When CrB2 (P6/mmm) is measured, the ordered moment is 0.5 μB (hexagonal C32 (AlB2-type), single crystal, for Cr, neutron scattering). According to rev-vdW-DF2, AlB2-type CrB2 (P6/mmm, hexagonal) has a local spin moment on Cr of 1.14 Bohr magnetons.

As measured, HgCr2Se4 (Fd-3m) has an ordered moment of 3 μB (for Cr, 2 K, saturation magnetization per Cr ion). At the PBE level, HgCr2Se4 (Fd-3m) shows a local spin moment on Cr of 2.85 Bohr magnetons.